Calculated properties

r2SCAN gives BaNi5Ga3 (space group Cmcm) a V/N of 15.7 Å3/atom.
PBE gives BaF2 (space group P63mc) a V/N of 20.1 Å3/atom. In experiments on BaF2 (Fm-3m), the volume is 19.86 Å³/atom (diffraction).
r2SCAN predicts that GdMgZn2 (space group Fm-3m) has a V/N of 19.9 Å3/atom.
r2SCAN+rVV10 predicts that CsGeIBr2 (space group P4mm) has a V/N of 35.8 Å3/atom.